Calculated properties

Within HSE03, a 2D sheet of CrNbS4 (with the lattice vectors of CrNbSe4) is found to have a magnetic moment of 0.49 Bohr magnetons per atom.
Within DFT (LDA), cubic Se [Pm-3m, No. 221] (starting from the R-3m structure) is found to have an average volume per atom of 21.3 Å3/atom. Measurements on Se (P21/c) find a volume of 28.47 Å³/atom (173 K, diffraction).
orthorhombic Pb3HfSn2O9 [Cmmm, No. 65] was studied in DFT-PBEsol, where its density equals 9.577 g/cm3, its mean nearest-neighbour distance equals 2.178 Å, its unit cell dimension a equals 5.767 Å, its b equals 17.33 Å, its c equals 4.098 Å and its average distance from the Sn site to its 6 nearest neighbors equals 2.042 Å.
rhombohedral Ga3AlO6 [R3, No. 146] ((0001)-plane biaxial strain: +2%, cell clamped out of plane) was studied in DFT-PBE, where its strain energy Es equals 11.60 meV atom⁻¹ and its half-trace of the in-plane stress tensor (compression negative) equals 9.700 GPa.
Within SevenNet-l3i5 (machine-learned potential), Li2I3 [R-3c] is found to have an average volume per atom of 31.1 Å3/atom.
orthorhombic Ca2BiTaO6 [Pmm2, No. 25] was studied in TPSS (remark: doubtful), where its orientationally averaged effective hole mass (harmonic average) equals 1.214 mₑ.
Within WC, α-Sr2VO4 [I4/mmm] is found to have a magnetic moment of 0.12 Bohr magnetons per atom.
orthorhombic Hf2Ti2TaN5 [Imm2, No. 44] was studied in DFT (LDA) (remark: doubtful: it includes the strain energy of another functional's geometry), where its formation enthalpy equals -2.01 eV per atom.
hexagonal BaCaMn2O6 [P-6m2, No. 187] was studied in DFT-r2SCAN, where its maximum atom-resolved spin moment equals 2.831 Bohr magnetons.
monoclinic NbMo3N4 [P2/m, No. 10] was studied in DFT (LDA), where its electronic density of states near the Fermi level (within about 0.2 eV) equals 0.490 states/eV per atom.
Within DFT-PBE, monoclinic WVO4 [P21/c, No. 14] (-0.8% biaxial strain parallel to (010)) is found to have a longest W bond length in the first coordination shell of 1.981 Å and a strain along the (010) plane normal of 0.936 %.
Within mBJ, InGaO3 [C2/m] (at 4 GPa) is found to have a calculated minimum vertical band gap of 3.695 eV. Experiment gives InGaO3 (β-Ga2O3 type, C2/m) at ambient pressure a band gap of 3.3 eV (approximate).
monoclinic RuPd2NiGe4 [Pm, No. 6] was studied in DFT-PBEsol, where its average distance from the Ru site to its 10 nearest neighbors equals 2.702 Å.
Within PBE+U, orthorhombic GdOs2C2 [Fddd, No. 70] is found to have a formation enthalpy of 0.08 eV per atom.
cubic BaRuO3 was studied in PW91, where its electronic density of states near the Fermi level (within about 0.4 eV) equals 0.628 states/eV per atom, its spin polarization around the Fermi energy equals -0.94 % and its maximum atom-resolved spin moment equals 1.197 Bohr magnetons.
Within CHGNet 0.3.0 (machine-learned potential), spinel LiV2O4 is found to have an average volume per atom of 10.7 Å3/atom. As measured, it has a volume of 10.00 Å³/atom (295 K, diffraction).